First-principles data

orthorhombic Al3InPAsSb2 (Amm2); r2SCAN; mean electron mass 0.21 electron masses
Pt2S3Se, neutral sulfur-site vacancy (site 1 of 3) in a sheet, 36 atoms/cell; WC; calculated widest gap near the Fermi level 0.715 eV; calculated gap between filled and empty levels 0.715 eV
hexagonal SnTe (P63/mmc), (10-10) facet, 11.2 Å slab; MACE-MPA-0 (machine-learned potential); surface energy 0.23 J/m²
orthorhombic InGaTe5 (Cmc21); rev-vdW-DF2; energy of mixing from Ga2Te5 and In2Te5 in the Cmc21 structure 2.988 meV/atom
trigonal SrPb2Te3 (P-3m1); evGW0@PBEsol; calculated widest gap near the Fermi level 1.661 eV; calculated gap between filled and empty levels 1.661 eV
Ir2Rh (P-3m1), (10-10) surface, 9.3 Å film; r²SCAN+SOC; work function 5.23 eV
monoclinic Cs2Ga2As2O (C2/m), (110) facet, 11.4 Å slab; HSE06; calculated band gap 1.92 eV
cubic V6CoPd (Pm-3), neutral palladium-site vacancy, 32 atoms/cell; r2SCAN; mean outward shift of the defect site's first shell of neighbours -0.060 Å; largest shift of a host atom 0.062 Å
tetragonal ScMnRuSi2 (I-4m2); r²SCAN+rVV10; calculated band gap 0.00 eV
CoAl7 (P2/m); revTPSS; density of states within about 0.4 eV of the Fermi level 0.458 states/eV per atom
trigonal Cd6STe5 (P3m1); vdW-DF-cx; calculated widest gap near the Fermi level 0.295 eV; calculated gap between filled and empty levels 0.295 eV
tetragonal NbRh8 (I4/mmm), (110) facet, 11.4 Å slab; HISS; calculated band gap 0.00 eV
Be2SnSiP4 (I-4), (100) surface, 5.2 Å film; PBEsol; surface energy 0.97 J/m²
trigonal WVS3Te (P3m1); r²SCAN+D3(BJ); density of states within about 0.4 eV of the Fermi level 0.220 states/eV per atom; spin polarisation near the Fermi level -5.90 %; largest spin moment on one atom 1.205 μB
orthorhombic BaZn2 (Imma), (110) facet, 10.5 Å slab; HSE06 (remark: doubtful: it includes the strain energy of another functional's geometry); surface energy 0.57 J/m²
trigonal HfZr3S7Se (P3m1); M06; calculated widest gap near the Fermi level 1.973 eV; calculated gap between filled and empty levels 1.973 eV
tetragonal HfWO4 (P4/nmm); r2SCAN; volume 10.3 Å³ per atom
monoclinic YSc3Al2N6 (P2/m), neutral yttrium on the scandium site (site 2 of 2), 24-atom supercell, elemental reference states; PBEsol (remark: doubtful: a reported test of magnetic order or of stability may not show what is said of it); defect formation energy 0.66 eV
hexagonal NaSe (P63/mmc); HSE06; energy of formation -0.93 eV per atom [measured: formation enthalpy = -1.005 eV/atom (reaction calorimetry in liquid ammonia)]
tetragonal BaCoGa6 (P4/mmm), cobalt-site nickel, 1 out of 4; r2SCAN; lattice constant a 4.311 Å; lattice constant c 8.215 Å; mean distance from the doped site to its 8 nearest neighbours 2.540 Å; change in volume per atom 0.072 %
MnIr7 (I4/mmm), neutral Mn vacancy, 32-atom cell, Ir-rich; PET-OMat-S (machine-learned potential); defect formation energy 1.54 eV
NaLi7 (Im-3m); PBEsol; density of states within about 0.4 eV of the Fermi level 0.459 states/eV per atom; highest zone-centre vibration of the computed cell 301.3 cm⁻¹; energy of mixing from Na and Li in the Im-3m structure 23.56 meV/atom
SrP4 (P21/c), neutral P vacancy (4-fold site), 30-atom cell; r2SCAN; calculated widest gap near the Fermi level 0.253 eV; calculated gap between filled and empty levels 0.052 eV
PdSe, slab model of the (11-20) surface, ca. 11 Å thick, outermost selenium exchanged for sulfur; HSE06; calculated band gap 0.00 eV
monoclinic La3Ag3Zn8 (C2/m), neutral lanthanum-site vacancy (site 2 of 2), 28-atom supercell, elemental reference states; MACE-MPA-0 (machine-learned potential); defect formation energy 2.75 eV
rhombohedral HfPt2S6 (R-3); r²SCAN+D3(BJ); mean electron mass 1.06 electron masses
orthorhombic KIO2F2 (Pca21), iodine-site zirconium, 1 out of 4; LDA (remark: doubtful); net spin moment of the cell 0.334 μB; largest spin moment on one atom 0.103 μB
hexagonal TaCrGe (P-62m); r2SCAN (remark: without LO-TO splitting); top optical phonon 350 cm⁻¹
monoclinic HfNb2MoC4 (C2/m); BEEF-vdW (remark: doubtful: it includes the strain energy of another functional's geometry); energy of formation -0.53 eV per atom
orthorhombic Ba4CuAgO8 (Cmmm); r2SCAN; volume 15.5 Å³ per atom
orthorhombic Ca2PtO4 (Pbam), oxygen-site nitrogen (next to 2 Pt), 1 out of 16; HSE06; lattice constant a 5.732 Å; lattice constant b 9.561 Å; lattice constant c 3.202 Å; mean distance from the doped site to its 2 nearest neighbours 1.990 Å; change in volume per atom 0.328 %
MgCdZnSe2S (C2); PBEsol; static permittivity 9.2